Computed values

| formula | space group | experimental value | theory | volume [Å³ per atom] |
|---|---|---|---|---|
| Au8Ga3 | Cmmm, no. 65 | - | r2SCAN | 19.2 |
| BaCu2Se2 | P-3m1, no. 164 | BaCu2Se2 (Pnma): volume = 21.78 Å³/atom (diffraction) | r2SCAN | 22.7 |
| Ta2NbBe9 | R-3m, no. 166 | - | r2SCAN | 10.4 |
| SrPd(IO3)4 | P1 | - | r2SCAN | 16.1 |
| V2Pt9Ag | P4/mmm, no. 123 | - | r2SCAN | 15.0 |
| Y6Ir2Ge | Immm, no. 71 | - | r2SCAN | 25.6 |
| Ga2Te2Se | Cc, no. 9 | - | r2SCAN+rVV10 | 29.4 |
| Rb3Ta2AsS11 | Cc | volume = 25.67 Å³/atom (100 K, diffraction) | r2SCAN+rVV10 | 25.8 |
| LiGdS2 | I41/amd, no. 141 | - | r2SCAN | 21.2 |
| TlAgZrTe3 | P21/m, no. 11 | - | r2SCAN+rVV10 | 29.8 |
| Ca2H3I | P-3m1 | - | r2SCAN | 16.7 |
| tau-Sc2Ni21B6 | - | volume = 10.25 Å³/atom (293 K, diffraction) | r2SCAN | 9.9 |
| Hf6CuP2 | P-62m, no. 189 | - | r2SCAN | 18.1 |
| CaPd(CO3)2 | R-3, no. 148 | - | r2SCAN | 11.4 |
| Cs2LiCr3F12 | R-3m | - | r2SCAN+U | 15.0 |
| RbZnPuSe3 | Cmcm, no. 63 | - | r2SCAN+rVV10 | 29.1 |
| Ba2SrAl2As4 | C2/m | - | r2SCAN+rVV10 | 27.9 |
| Dy4Ni13C4 | Cmmm, no. 65 | - | r2SCAN | 12.6 |
| iron digermanide | P42/mnm, no. 136 | - | r2SCAN | 16.6 |
| KNaAg2Se2 | P-3m1, no. 164 | - | r2SCAN+rVV10 | 23.7 |
| CuMgPtO4 | Imma, no. 74 | - | r2SCAN+U | 11.2 |
| Sc2Ta4In3C3 | C2/c, no. 15 | - | r2SCAN | 16.3 |
| Ca3Y4Te8 | C2/m, no. 12 | - | r2SCAN+rVV10 | 31.7 |
| La3Ag2Au4 | C2/m, no. 12 | - | r2SCAN | 24.4 |
| Ba2Sr4As3O2 | I4/mmm | - | r2SCAN+rVV10 | 28.1 |
| Tl2SrI8 | C2/m, no. 12 | - | r2SCAN+rVV10 | 47.5 |
| TlCuZn2Br6 | C2/c, no. 15 | - | r2SCAN+rVV10 | 30.8 |
| Rb2CuCr4O14·2H2O | P-1, no. 2 | volume = 14.11 Å³/atom (diffraction) | r2SCAN | 14.1 |
| Sr2RhPdBi2 | Ibam, no. 72 | - | r2SCAN+rVV10 | 27.3 |
| Rb4Pm3HoS8 | R-3m, no. 166 | - | r2SCAN+rVV10 | 28.1 |
| Sc8O3N5 | R-3m, no. 166 | - | r2SCAN | 11.2 |
| MgIr2Si2 | I4/mmm, no. 139 | - | r2SCAN | 15.7 |